crystal; symmetry; case; functional; remark; result; lab value
defect chalcopyrite zinc indium selenide; -; Cd substituting for In (Cd_In) (site 1 of 2), 25% Cd doping, +0.75% biaxial strain in the (001) plane; GGA-PBEsol; -; "calculated widest gap near the Fermi level 0.934 eV; calculated gap between filled and empty levels 0.000 eV"; undoped ZnIn2Se4 (I-4): band gap = 1.82 eV
ordered Mg0.5Zn0.5O; #156; N substituting for O (N_O) (next to 3 Mg and 1 Zn), sublattice concentration 1/18; HSE; doubtful; calculated widest gap near the Fermi level 2.075 eV; Mg0.5Zn0.5O (alloy, P63mc): band gap = 4.5 eV (film)
calcite-type aluminium orthoborate; #167; Sn substituting for Al (Sn_Al), sublattice concentration 1/8; r2SCANh; -; "calculated widest gap near the Fermi level 3.775 eV; calculated gap between filled and empty levels 1.356 eV; net spin moment of the cell 1 μB; largest spin moment on one atom 0.221 μB"; -
Li2BiAsO6; #146; neutral Bi self-interstitial (Bi_i), simulation box of 40 atoms; mBJ; -; "calculated widest gap near the Fermi level 2.540 eV; calculated gap between filled and empty levels 1.035 eV"; -
corundum-type In2O3; R-3c; Ce substituting for In, 1 in 12; GGA-PBEsol; -; "calculated widest gap near the Fermi level 1.292 eV; calculated gap between filled and empty levels 0.000 eV"; undoped In2O3 (corundum type, R-3c): band gap = 3.0 eV (approximate)
InP (indium monophosphide); -; -; WC; -; "calculated widest gap near the Fermi level 0.312 eV; calculated gap between filled and empty levels 0.312 eV"; band gap = 1.35 eV (cubic (-43m))
Ga2AlN3; #156; -; GGA-PBEsol; -; "calculated widest gap near the Fermi level 2.415 eV; calculated gap between filled and empty levels 2.415 eV"; Ga2AlN3 (alloy, P63mc): band gap = 4.09 eV (film, photoluminescence peak)
SnGe3Se2Te2; Pm; neutral O interstitial, 32-atom cell; PBE0; doubtful: the step to a band edge, which was taken from another method's bands, may not hold here; "calculated widest gap near the Fermi level 1.602 eV; calculated gap between filled and empty levels 1.602 eV"; -
ordered In1.5Al0.5O3; #146; Si substituting for Al (Si_Al), sublattice concentration 1/4; GGA-PBE; -; "calculated widest gap near the Fermi level 1.351 eV; calculated gap between filled and empty levels 0.000 eV"; -
LaAuO2; R-3m; Ni substituting for Au, 25% Ni; HSE; doubtful; calculated widest gap near the Fermi level 1.392 eV; -
GaAlB2N4; #156; neutral antisite B on the Ga sublattice (B_Ga), simulation box of 32 atoms; HSE06@PBE; -; "calculated widest gap near the Fermi level 4.918 eV; calculated gap between filled and empty levels 4.918 eV"; -
wurtzite ZnSe; P63mc; under +2% of biaxial strain in the (0001) plane; GGA-PBE; -; "calculated widest gap near the Fermi level 1.065 eV; calculated gap between filled and empty levels 1.065 eV"; unstrained ZnSe (wurtzite, P63mc): band gap = 2.83 eV
hexagonal perovskite rubidium nickel trichloride; -; Li substituting for Ni (Li_Ni), sublattice concentration 1/6; HSE; -; "calculated widest gap near the Fermi level 3.343 eV; calculated gap between filled and empty levels 0.193 eV; net spin moment of the cell 9 μB; largest spin moment on one atom 1.568 μB"; -
BAs (boron monoarsenide); -; Ge substituting for B (Ge_B) in a sheet, sublattice concentration 1/16; HSEsol; doubtful: the step to a band edge, which was taken from another method's bands, may not hold here; "calculated widest gap near the Fermi level 0.878 eV; calculated gap between filled and empty levels 0.605 eV"; -
Ta2O5 (ditantalum pentoxide); #65; neutral O-site vacancy (V_O) (site 3 of 3), simulation box of 28 atoms; HSE06@PBE; -; "calculated widest gap near the Fermi level 2.090 eV; calculated gap between filled and empty levels 2.090 eV"; Ta2O5 (phase not stated): band gap = 4.0 eV (n-type)
ordered WS1.5Se0.5; #12; Cr substituting for W (Cr_W) (next to 4 S and 2 Se), sublattice concentration 1/8; HSE; doubtful; "calculated widest gap near the Fermi level 1.072 eV; calculated gap between filled and empty levels 1.072 eV"; -
ordered W0.5Mo0.5Se2; #187; Re substituting for Mo (Re_Mo), sublattice concentration 1/4; HSE; -; "calculated widest gap near the Fermi level 0.655 eV; calculated gap between filled and empty levels 0.000 eV; largest spin moment on one atom 0.400 μB"; W0.5Mo0.5Se2 (monolayer, P63/mmc): optical gap = 1.65 eV (monolayer, 12 K, photoluminescence)
WO3; Pm-3m; -; GGA-PBEsol; -; "calculated widest gap near the Fermi level 0.413 eV; calculated gap between filled and empty levels 0.413 eV"; WO3 (monoclinic): band gap = 2.6 eV (approximate value)
GaAlAsSb; #160; neutral antisite Al on the As sublattice (Al_As), simulation box of 28 atoms; SCAN; doubtful: the moment doesn't fit the electron count, so bands are partly filled on this k-mesh; "calculated widest gap near the Fermi level 0.613 eV; calculated gap between filled and empty levels 0.000 eV"; -
ZnSiN2 (zinc silicon nitride); #156; Cu substituting for Zn (Cu_Zn), sublattice concentration 1/9; GGA-PBE; -; "calculated widest gap near the Fermi level 0.311 eV; calculated gap between filled and empty levels 0.000 eV"; -
ordered Ge0.25Si0.75O2; #10; P substituting for O (P_O) (site 1 of 4), doped with 12.5% phosphorus; GGA-PBEsol; -; "calculated widest gap near the Fermi level 0.372 eV; calculated gap between filled and empty levels 0.000 eV"; -
Cu2ZnSiSe4 (copper zinc silicon selenide); #82; Bi substituting for Si (Bi_Si), sublattice concentration 1/4; GGA-PBEsol; -; "calculated widest gap near the Fermi level 0.319 eV; calculated gap between filled and empty levels 0.000 eV"; undoped Cu2ZnSiSe4 (wurtz-stannite, Pmn21): band gap = 2.2 eV (300 K, indirect)
MgCdZnO3; #8; -; GGA-PBEsol; -; "calculated widest gap near the Fermi level 0.749 eV; calculated gap between filled and empty levels 0.749 eV"; -
Al2TeSe; R3m; -; optB86b-vdW; -; "calculated widest gap near the Fermi level 0.987 eV; calculated gap between filled and empty levels 0.987 eV"; -
Ge5SiAsP5; -; neutral antisite As on the P sublattice (As_P) (site 3 of 5) in a sheet, simulation box of 36 atoms; PBE0@PBE; -; "calculated widest gap near the Fermi level 2.905 eV; calculated gap between filled and empty levels 2.905 eV"; -
ordered Ge0.375Si0.625; #8; -; GGA-PBE; -; "calculated widest gap near the Fermi level 0.487 eV; calculated gap between filled and empty levels 0.487 eV"; -
InSc3N4; Pmm2; neutral In-on-Sc antisite (site 2 of 3), 32-atom cell; GGA-PBE; -; "calculated widest gap near the Fermi level 1.363 eV; calculated gap between filled and empty levels 1.363 eV"; -
Li2PbGeS4; I-42m; -; HSE06@PBE; -; "calculated widest gap near the Fermi level 3.022 eV; calculated gap between filled and empty levels 3.022 eV"; band gap = 2.41 eV (tetragonal)
ordered Al0.5Ga0.5N; #156; neutral Ga-site vacancy (V_Ga) (site 1 of 2), simulation box of 32 atoms; GGA-PBEsol; doubtful: the moment doesn't fit the electron count, so bands are partly filled on this k-mesh; "calculated widest gap near the Fermi level 1.515 eV; calculated gap between filled and empty levels 0.000 eV"; -
Mg6ZnO7; C2/m; Sb substituting for Mg (site 3 of 3), 1 in 18; r²SCAN; -; "calculated widest gap near the Fermi level 1.799 eV; calculated gap between filled and empty levels 0.608 eV"; -
ordered Hf0.5Zr0.5O2; #119; -; PBE+rVV10L; -; "calculated widest gap near the Fermi level 4.105 eV; calculated gap between filled and empty levels 4.105 eV"; -
CaF2; Fm-3m; O substituting for F, 1 in 16; vdW-DF-cx; -; "calculated widest gap near the Fermi level 6.200 eV; calculated gap between filled and empty levels 0.000 eV"; undoped CaF2 (Fm-3m): band gap = 12.1 eV